{"formula": "orthorhombic copper(II) stannate (CuSnO₃)", "sg": "Pmma, No. 51", "xc": "DFT (LDA)", "remark": "doubtful: it includes the strain energy of another functional's geometry", "formation energy from the elements [eV per atom]": -1.36}
{"formula": "tetragonal HgInAt₄", "sg": "I-4, No. 82", "xc": "DFT-HSE06", "remark": "doubtful: it includes the strain energy of another functional's geometry", "formation energy from the elements [eV per atom]": -0.65}
{"formula": "monoclinic TaNbAsP", "sg": "Cm, No. 8", "xc": "DFT (LDA)", "formation energy from the elements [eV per atom]": -0.88}
{"formula": "trigonal BaCaZn₂Si₂", "sg": "P-3m1, No. 164", "xc": "LAK", "remark": "doubtful: it includes the strain energy of another functional's geometry", "formation energy from the elements [eV per atom]": -0.42}
{"formula": "Mg2HgI4", "sg": "R-3m", "xc": "rVV10", "formation energy from the elements [eV per atom]": -1.17}
{"formula": "orthorhombic AgTlTe", "sg": "Cmcm, No. 63", "xc": "DFT-PBEsol", "formation energy from the elements [eV per atom]": -0.16, "measured": "AgTlTe (Pnma): formation enthalpy = -63.59 kJ/mol (298 K, EMF)"}
{"formula": "monoclinic W₂STeSe₂", "sg": "Cm, No. 8", "xc": "optB88-vdW", "formation energy from the elements [eV per atom]": -0.51}
{"formula": "delta-AuSn", "sg": "P6₃/mmc, No. 194", "xc": "DFT-HSE06", "formation energy from the elements [eV per atom]": -0.14, "measured": "formation enthalpy = -30.5 kJ/mol (at 273 K, by metal solution calorimetry)"}
{"formula": "TaTiC2", "sg": "Pmmn", "xc": "DFT-r2SCAN", "formation energy from the elements [eV per atom]": -0.95}
{"formula": "trigonal Hg₆S₂Se₃Te", "sg": "P3m1, No. 156", "xc": "DFT-r2SCAN", "formation energy from the elements [eV per atom]": -0.21}
{"formula": "orthorhombic Zr₂Zn₃In", "sg": "Pmm2, No. 25", "xc": "DFT-r2SCAN", "formation energy from the elements [eV per atom]": -0.36}
{"formula": "trigonal Sc₂BAlN₄", "sg": "P3m1, No. 156", "xc": "DFT-HSE06", "formation energy from the elements [eV per atom]": -1.14}
{"formula": "monoclinic Sr₂AgAuO₄", "sg": "C2/m, No. 12", "xc": "DFT (LDA)", "formation energy from the elements [eV per atom]": -1.75}
{"formula": "defect chalcopyrite cadmium gallium telluride", "xc": "PET-OMat-S (machine-learned potential)", "formation energy from the elements [eV per atom]": -0.38}
{"formula": "Mg2Pt6B", "sg": "Fm-3m", "xc": "DFT (LDA)", "formation energy from the elements [eV per atom]": -0.67}
{"formula": "tetragonal Cu₂ZnZrSe₄", "sg": "I-4, No. 82", "xc": "PET-OMAD-S (machine-learned potential)", "formation energy from the elements [eV per atom]": -0.59}
{"formula": "monoclinic KRbMg₃GeP₄", "sg": "P2, No. 3", "xc": "PET-MAD-S 1.6 (machine-learned potential)", "formation energy from the elements [eV per atom]": -0.65}
{"formula": "orthorhombic strontium carbonate (SrCO₃)", "sg": "Imm2, No. 44", "xc": "vdW-DF-C09", "formation energy from the elements [eV per atom]": -2.52, "measured": "SrCO3 (Pnma): formation enthalpy = -1218.4 kJ/mol (298 K)"}
{"formula": "orthorhombic CaYAu₂Ga₄", "sg": "Amm2, No. 38", "xc": "rMS-RPBEl", "remark": "doubtful: it includes the strain energy of another functional's geometry", "formation energy from the elements [eV per atom]": -0.69}
{"formula": "orthorhombic Zr₂Ru₃IrSi₃", "sg": "Amm2, No. 38", "xc": "DFT-r2SCAN", "formation energy from the elements [eV per atom]": -0.86}
{"formula": "monoclinic Sc₄AsSb₂Bi", "sg": "P2/m, No. 10", "xc": "r²SCAN+rVV10+SOC", "remark": "doubtful: it includes the strain energy of another functional's geometry", "formation energy from the elements [eV per atom]": -1.16}
{"formula": "orthorhombic Pt₂PdGe", "sg": "Fmmm, No. 69", "xc": "DFT-r2SCAN", "formation energy from the elements [eV per atom]": -0.37}
{"formula": "cubic AuSn₂", "sg": "Fm-3m, No. 225", "xc": "DFT-PBEsol", "formation energy from the elements [eV per atom]": -0.15, "measured": "AuSn2 (ε, orthorhombic, Pbca): formation enthalpy = -42.5 kJ/mol, or -0.147 eV/atom"}
{"formula": "trigonal TiW₂Mo₂C₅", "sg": "P3m1, No. 156", "xc": "DFT-r2SCAN", "formation energy from the elements [eV per atom]": -0.24}
{"formula": "orthorhombic In₄PBiSb₂", "sg": "Amm2, No. 38", "xc": "PET-MAD-S 1.6 (machine-learned potential)", "formation energy from the elements [eV per atom]": -0.18}
{"formula": "rhombohedral Lu₆TeS₁₂", "sg": "R-3, No. 148", "xc": "r²SCAN+SOC", "remark": "doubtful: it includes the strain energy of another functional's geometry", "formation energy from the elements [eV per atom]": -1.75}
{"formula": "monoclinic LaSc₂H₃At₆", "sg": "Cm, No. 8", "xc": "DFT (LDA)", "formation energy from the elements [eV per atom]": -1.17}
{"formula": "NaHF2", "sg": "Pnnm", "xc": "DFT-PBEsol", "formation energy from the elements [eV per atom]": -2.28, "measured": "NaHF2 (R-3m): formation enthalpy = -920.1 kJ/mol (298.15 K, National Bureau of Standards evaluation of thermochemical data)"}
{"formula": "rhombohedral BaIr₂Ru", "sg": "R3m, No. 160", "xc": "DFT-PBEsol", "formation energy from the elements [eV per atom]": 0.18}
{"formula": "hexagonal BaCuGe", "sg": "P-6m2, No. 187", "xc": "DFT (LDA)", "formation energy from the elements [eV per atom]": -0.37}
{"formula": "monoclinic Hf₂PtSe₃Te₃", "sg": "Cm, No. 8", "xc": "rVV10", "formation energy from the elements [eV per atom]": -0.76}
{"formula": "NiZn5", "sg": "R32", "xc": "DFT-HSE06", "formation energy from the elements [eV per atom]": -0.12}